Computed values

At the DFT-r2SCAN level, Co2Ga4K in I4/mmm shows a ΔHf of 0.0 eV per atom. According to DFT-HSE06, Mn2SbTeTl in I4mm has a ΔHf of -0.4 eV per atom. At the r²SCANh level, silver tungsten sulfide in I-42m shows a ΔHf of -0.4 eV per atom. According to DFT-r2SCAN, AgScSn in F-43m (NM calculation) has a ΔHf of -0.5 eV per atom. At the DFT-PBE level, LaPO4 in P6222 shows a ΔHf of -3.0 eV per atom. When LaPO4 (P21/c) is measured, the formation enthalpy is -1994 kJ/mol, or -3.445 eV/atom (powder, 298 K, oxide melt solution calorimetry). At the HSEsol level, RbTh2Se6 in Immm shows a ΔHf of -1.7 eV per atom. At the r²SCAN+rVV10 level, CdIn4Sb4Se in R3m shows a ΔHf of -0.3 eV per atom. At the r²SCAN+U level, CrFe2O6Zn in R3 shows a ΔHf of -1.8 eV per atom. According to r²SCAN+rVV10, CaIn2As2 in P63/mmc has a ΔHf of -0.8 eV per atom. At the DFT-r2SCAN level, LiTi4CuAs2 in I4/mcm shows a ΔHf of -0.6 eV per atom. According to DFT-PBE, magnesium scandium sulfide in Fd-3m has a ΔHf of -1.8 eV per atom. At the DFT-r2SCAN level, BRe2W in Pnma (NM calculation) shows a ΔHf of -0.2 eV per atom. At the r²SCAN+D4 level, silver bismuth disulfide in Pnnm shows a ΔHf of -0.3 eV per atom. Experimentally, AgBiS2 (phase not stated) has a formation enthalpy of -118.6 kJ/mol, or -0.3073 eV/atom (298 K, EMF). At the DFT-r2SCAN level, LiNa9O6Rb2 in P-4m2 shows a ΔHf of -1.3 eV per atom. According to r²SCAN+U, Ba2NiO4 in Pmn21 has a ΔHf of -2.0 eV per atom. At the DFT-PBEsol level, Cl5CsSn2 in I4/mcm shows a ΔHf of -1.4 eV per atom. At the r²SCAN+U level, CoO6Pa2 in C2/c shows a ΔHf of -3.4 eV per atom. According to DFT-PBE, CoSi2Zr in Cmcm has a ΔHf of -0.7 eV per atom. According to DFT-r2SCAN, Cl4La2O2Zn in P-4m2 has a ΔHf of -2.8 eV per atom. At the DFT-r2SCAN level, LaMgSn in Pnma (no spin) shows a ΔHf of -0.7 eV per atom. At the HSEsol level, Al2Te6Zn3 in Pmm2 shows a ΔHf of -0.6 eV per atom. At the PBE0 level, cubic CaZrF6 in Fm-3m shows a ΔHf of -4.0 eV per atom. According to r²SCAN+rVV10, Au3Na2Te3Tl in R-3c (NM calculation) has a ΔHf of -0.4 eV per atom. According to DFT-r2SCAN, Co2P-type FeMnP has a ΔHf of -0.5 eV per atom. According to DFT-r2SCAN, Ni2SnTe in P-6m2 has a ΔHf of -0.2 eV per atom. According to DFT-r2SCAN, BGa3Mo2Zr3 in P63/mcm has a ΔHf of -0.6 eV per atom. At the DFT-HSE06 level, monoclinic yttrium niobate shows a ΔHf of -3.3 eV per atom. According to DFT-r2SCAN, Al5SiTi2 in P4/mmm has a ΔHf of -0.4 eV per atom. At the DFT-r2SCAN level, LiEu3N2 in P-6m2 shows a ΔHf of -0.9 eV per atom. According to DFT-r2SCAN, Ag3AsCl6 in P21/m has a ΔHf of -0.7 eV per atom. According to DFT-r2SCAN, CsLiCoS2 in P21/c has a ΔHf of -1.2 eV per atom. At the DFT-r2SCAN level, rhombohedral strontium uranate shows a ΔHf of -3.5 eV per atom. In experiments on SrUO4 (R-3m), the formation enthalpy is -1989.6 kJ/mol (α, 298.15 K, solution calorimetry).